## BCT-ZnO, +3% (001) biaxial strain, out-of-plane dimension fixed
r2SCAN results
remark: without LO-TO splitting
highest Γ-point phonon frequency: 556 cm^-1
measured: unstrained ZnO (P63mc): highest zone-centre phonon 551.7 cm⁻¹ (single crystal, 10 K, inelastic neutron scattering)

## PbSi5N8 (space group R-3m), +3% isotropic strain within the (0001) plane
PBEsol results
E_strain: 30.75 meV atom⁻¹
average in-plane stress (tensile positive): 16.59 GPa

## NdLaNa2O4 (space group I-4m2)
PBEsol results
calculated electronic band gap: 0.53 eV

## α-MnTe (space group P63/mmc), -1% biaxial strain in the (0001) plane
PBE results
remark: doubtful
density of states within about 0.2 eV of the Fermi energy: 0.079 states/eV per atom

## GaInAl2Se6 (space group R3)
MACE-MPA-0 (machine-learned potential) results
mean atomic volume: 22.5 A^3/atom

## TiO2(B), uniaxially strained by +1.2% along [010]
LDA results
mh* (harmonic average over directions): 3.635 m0
E_strain: 1.370 meV atom⁻¹
axial stress under uniaxial loading (tensile positive): 3.205 GPa
measured: unstrained TiO2 (anatase, I41/amd): hole mass 0.8 m_e

## corundum (Al2O3)
HSE06 results
calculated electronic band gap: 7.96 eV
measured: band gap 8.8 eV (α, 300 K)

## CuSr2S3 (space group P-6), in the Ba2CuS3 lattice
PBE results
mean nearest-neighbor separation: 2.526 angstrom
d_avg (Sr site to first-shell neighbours): 3.092 angstrom

## wurtzite InAs (space group P63mc)
PET-OMAD-S (machine-learned potential) results
bulk modulus: 52 GPa
measured: InAs (F-43m): bulk modulus 59.1 GPa (300 K, average of literature values)

## Co5Pd (space group P-6m2), -2.4% isotropic strain within the (11-20) plane
LDA results
net magnetization: 1.39 μ_B/atom

## W2Ta (space group I4/mmm)
rSCAN results
density of states within about 0.2 eV of the Fermi energy: 0.369 states/eV per atom
mean Fermi velocity ⟨vF⟩: 8.120 10⁵ m/s

## AlNaOSe (space group Pmm2)
PBE+D3(BJ) results
density: 3.147 g/cc
mean nearest-neighbor separation: 2.140 angstrom
lattice parameter a: 3.037 angstrom
length of lattice vector b: 3.838 angstrom
lattice parameter c: 6.560 angstrom
average distance from the Na site to its 4 nearest neighbors: 2.640 angstrom

## CuNi2Co2 (space group R-3m), -3% isotropic strain within the (0001) plane
PBEsol results
calculated electronic band gap: 0.00 eV

## LuTe2 (space group P4/nmm)
r²SCAN+D4 results
density of states within about 0.2 eV of the Fermi energy: 0.149 states/eV per atom

## AuCu3-type In3Sc, -0.5% isotropic strain within the (111) plane
PBEsol results
mean atomic volume: 22.0 A^3/atom
measured: unstrained In3Sc (Pm-3m): volume 22.18 Å³/atom (diffraction)

## HfTi2NbN4 (space group Pmm2), at 1.5 GPa
PBEsol results
mean atomic volume: 10.2 A^3/atom